HfSTe [P2_1/m]; r²SCAN+D3(BJ); calculated occupied-unoccupied gap 0.040 eV
In4Al3P6As [R3m], Ge substituting for In (site 1 of 4), 1 in 12; hybrid DFT (HSE06) (remark: doubtful: it includes the strain energy of another functional's geometry); ΔE_sub 1.6 eV
TiIrRh [P2/c]; MACE-MPA-0 (machine-learned potential); formation energy per atom -0.7 eV per atom
Ru4Ir5Co3 [P3m1], Cu substituting for Ru (site 1 of 4), 25% Cu; DFT-PBEsol; unit cell dimension a 2.671 Å; lattice constant c 25.13 Å; mean dopant–neighbour distance over the 12 closest atoms 2.625 Å; relative change in mean atomic volume -0.623 %
Cd3S2Te [P63mc], (10-10) surface, 3.7 Å film; r²SCAN+rVV10; E_vac − E_CBM 3.5 eV
NiBi2F8 [C2/m], 2D sheet, thickness 1 layer; BEEF-vdW (remark: not the ground state); calculated band-gap energy 1.3 eV
Zr3Ti3NiSb2 [P31m], neutral antisite Ni on the Sb sublattice, 27-atom host supercell, chemical potentials taken from the elemental phases; PET-OMat-S (machine-learned potential); formation enthalpy 1.8 eV
Ag8Cu [C2/m]; DFT-PBEsol; formation energy per atom 0.0 eV per atom
Pd6Sn2Te [P-62m], neutral Sn vacancy, calculated in a cell of 27 atoms; hybrid DFT (HSE06); density of electronic states g(E) within roughly 0.4 eV on either side of the Fermi level 0.253 states/eV per atom
Na4LiI5 [R-3m], neutral I vacancy (site 2 of 3), 30-atom cell, from the pure elements; DFT-PBEsol; formation enthalpy 3.6 eV
FePt2Ni8 [C2/m], (100) face, slab thickness = 6.2 Å; DFT (r2SCAN); magnetic moment per atom 1.0 μB per atom
KTaO3 [R-3], (11-20) surface, 10.9 Å film; r²SCAN+SOC; calculated band-gap energy 4.9 eV [measured: bulk KTaO3 (Pm-3m): band gap = 3.6 eV (powder, diffuse reflectance absorption spectroscopy)]